How well do first-principles methods describe CuTh2(PO4)3 (C2/c)?

### Volume
| source | value | notes |
|---|---|---|
| lab | 13.72 Å³/atom | diffraction |
| r2SCAN | 13.87 Å³/atom | calculated |